Calculated properties

With DFT-PBEsol, we obtain for strontium orthogermanate (I4/mmm) (remark: without LO-TO splitting) an ω$_{max}$(Γ) of 602 cm-1. With optPBE-vdW, we obtain for BSiPN4 (R3) (+1.5% biaxial strain in the (10-10) plane) a volume of 12.2 Å³/atom. Calculations on NaMgAsO4 (I-4) with DFT-PBEsol yield a volume of 15.3 Å³/atom. Calculations on ZnAgYCa (F-43m) with DFT-PBEsol yield a ρ(300 K) of 21.3 μΩ·cm. With PET-MAD-S 1.6 (machine-learned potential), we obtain for AgZn$_{3}$Mg$_{2}$Sr$_{2}$Si$_{4}$ (Cm) a volume of 20.4 Å³/atom. Calculations on cadmium selenide (Pmmn) with M06-SX yield a calculated band gap of 1.68 eV. Experimentally, CdSe (hexagonal, P63mc) has a band gap of 1.74 eV. Calculations on CdNa$_{3}$F$_{6}$ (R3) with hybrid DFT (HSE06) yield an E$_{f}$ of -2.26 eV/atom. Calculations on ordered Na$_{0.5}$Rb$_{0.5}$BiSe$_{2}$ (C2) (with the lattice vectors of NaRbBi$_{2}$S$_{4}$) with hybrid DFT (HSE06) yield a calculated minimum direct band gap of 1.561 eV. Calculations on PtTiSi (Pnma) with DFT (r2SCAN) yield a lattice parameter along the a axis of 6.356 Å, a length of lattice vector b of 3.795 Å, a unit-cell edge length c of 7.350 Å, a crystallographic density D$_{x}$ of 10.15 g/cm3 and a mean nearest-neighbour distance of 2.470 Å. In experiments on PtTiSi (Pnma), a = 6.335, b = 3.801, c = 7.336 Å (powder XRD, on the paper's own axes). Calculations on RbLi2AsBr6 (R-3) with GAM yield a m$_{h}$* (harmonic average over directions) of 2.346 m₀. Calculations on NiCoIr$_{2}$ (C2/m) (uniaxially strained by +0.75% along [100]) with DFT-PBEsol yield a lowest optical-branch frequency at the BZ center (negative for an imaginary mode) of 108.0 cm-1. Calculations on beta-tungsten monoboride (uniaxially strained by -2.4% along [010]) with PET-OMat-S (machine-learned potential) (remark: without LO-TO splitting) yield an ω$_{max}$(Γ) of 575 cm-1. With LDA+U, we obtain for ErCsS$_{2}$ (R-3m) (+1.2% isotropic strain within the (0001) plane) a highest spin magnetic moment among all atomic sites of 2.912 Bohr magnetons. Calculations on Pd$_{3}$TeS$_{3}$Se$_{2}$ (Cm) with hybrid DFT (HSE06) yield a volume of 19.5 Å³/atom. With DFT-PBEsol, we obtain for Pd$_{7}$Ir (Fm-3m) a volume of 14.4 Å³/atom. Calculations on CClN (Pmmn) with HSE06+D3 yield a lattice parameter along the a axis of 3.988 Å, a length of lattice vector b of 5.703 Å, a unit-cell edge length c of 5.675 Å, a crystallographic density D$_{x}$ of 1.582 g/cm3, a mean nearest-neighbour distance of 1.306 Å and a shortest C–neighbor distance in the first coordination shell of 1.157 Å. Measurements on it find a = 3.977, b = 5.684, c = 5.74 Å (diffraction, on the paper's own axes). With PET-OMat-S+D3(BJ) (machine-learned potential), we obtain for Cd$_{2}$MgCl$_{6}$ (C2/m) (remark: without LO-TO splitting) an ω$_{max}$(Γ) of 296 cm-1. Calculations on CoW (Pmma) with MS-PBEl yield a volume of 12.8 Å³/atom. With DFT (r2SCAN), we obtain for Hf$_{4}$AsSnN$_{2}$ (P-6m2) an E$_{f}$ of -1.24 eV/atom. Calculations on W5Ta4 (C2/m) with EAM (force field) yield a Voigt–Reuss–Hill shear modulus of 109.8 GPa, a Young's modulus (Voigt–Reuss–Hill average) of 286.9 GPa, a Voigt-Reuss-Hill Poisson ratio ν$_{VRH}$ of 0.307, a polycrystalline P-wave velocity of 4.657 km/s, a polycrystalline shear wave velocity of 2.459 km/s and a Debye temperature derived from elastic moduli of 320.2 K. Calculations on AlGaNi (F-43m) with r²SCAN+rVV10 yield an E$_{f}$ of -0.40 eV/atom. Calculations on silica (C2) (uniaxially strained by -0.75% along [100]) with non-SCC DFTB (tight binding) yield a strain energy of 0.169 meV per atom and a uniaxial stress (tension positive) of -0.441 GPa. Calculations on Pt$_{3}$W (P4/mmm) with PET-OMAD-S (machine-learned potential) yield a bulk modulus of 277 GPa. With DFT-PBEsol, we obtain for AgCuB$_{2}$S$_{2}$Se$_{2}$ (C2) (-1.6% isotropic strain within the (010) plane) (remark: without LO-TO splitting) an ω$_{max}$(Γ) of 643 cm-1.